rev-vdW-DF2+U run on M'-type GdTaO₄, biaxial ε∥ = +2%, (001) plane finished: net magnetic moment = 1.17 μB per atom [measured: unstrained GdTaO4 (C2/c): saturation moment per atom = 1.147 μB (powder, saturating magnetisation at 2 K and 9 T)]
LDA run on Fe2 Mn1 N1 Zn1 in P4/mmm, #123, biaxial ε∥ = +1%, (110) plane finished: net magnetic moment = 0.87 μB per atom
v2-sregTM run on Fe2 In1 Mn1 in Fm3̄m, #225 finished: net magnetic moment = 0.51 μB per atom
HSE06 run on Ca1 Eu1 Mg2 Sr2 in I4/mmm, #139 (remark: not the ground state) finished: net magnetic moment = 1.31 μB per atom
r2SCAN run on Sc6CuP2 in P-62m finished: net magnetic moment = 0.61 μB per atom
PBEsol+SOC run on As2 Eu1 Mg2 in P3̄m1, #164, biaxial ε∥ = -1.5%, (0001) plane finished: net magnetic moment = 1.39 μB per atom
HSE06 run on Gd3 Mg1 O1 in Pm3̄m, #221 (remark: not the ground state) finished: net magnetic moment = 4.41 μB per atom
r2SCAN+SOC run on Ga4 Mn1 in Pnnm, #58 (remark: not the ground state) finished: net magnetic moment = 0.72 μB per atom